When orthorhombic K₃SmO₃ (Imma) is calculated with r2SCAN, the enthalpy of formation is -2.1 eV/atom.
We ran r2SCAN on Ti6BN3 (P21/m) and found that its cell volume per atom is 11 Å³/atom.
We ran r2SCAN on YPt2Au3 (P-62m) and found that its crystal density is 15.71 g/cm3, its energy relative to the most stable decomposition products is 111 meV/atom, its crystal binding energy relative to isolated atoms is 4.83 eV/atom and its N(E_F) is 0.31 per eV per atom.
We ran HSEsol on monoclinic ordered CdSnAs₁.₅P₀.₅ (C2) and found that its enthalpy of formation is -0.2 eV/atom.
We ran optB86b-vdW on orthorhombic GeS (Pnma) and found that its cell volume per atom is 21 Å³/atom. As measured, GeS (Pnma) has a volume of 20.54 Å³/atom (diffraction).
We ran r2SCAN+rVV10 on the (102) surface of monoclinic PbTe₃ (P2₁/m) and found that its γ_surf is 0.3 J/m2.
When tetragonal Ta₂MoB₂ (P4/mbm) is calculated with r2SCAN, the net magnetization is 0.0 Bohr magnetons per atom.
We ran r2SCAN on trigonal Ba₃Ti₃O₆(BO₃)₂ (P31m) and found that its highest Γ-point phonon frequency without LO–TO splitting is 1326 cm⁻¹, its dS/dΩ of the strongest Raman line within 120–400 cm⁻¹ is 328.6 10⁻⁹ per cm and steradian, its area of the dominant Raman band in the 120–400 cm⁻¹ window normalised to the whole-spectrum area is 11 % and its differential Raman cross-section per unit volume summed over all non-LO lines between 120 and 400 cm⁻¹ is 1997.0 10⁻⁹ per cm and steradian.
When orthorhombic Y₃GaO (Cmcm) is calculated with r2SCAN, the net magnetization is 0.0 Bohr magnetons per atom.
We ran r2SCAN+rVV10 on the (331) surface of MoCr2 (Fd-3m) (no spin) and found that its γ_surf is 3.6 J/m2.
When the (110) surface of YbTl3 (Pm-3m) is calculated with r2SCAN, the work function φ is 3.7 eV.
We ran PBEsol, with the gap widened to HSE06's on rhombohedral ZnAlPS (R3m) and found that its electronic dielectric constant with a scissor shift to the HSE06 band gap is 6.2 and its static permittivity ε_s (HSE06-corrected band gap) is 9.1.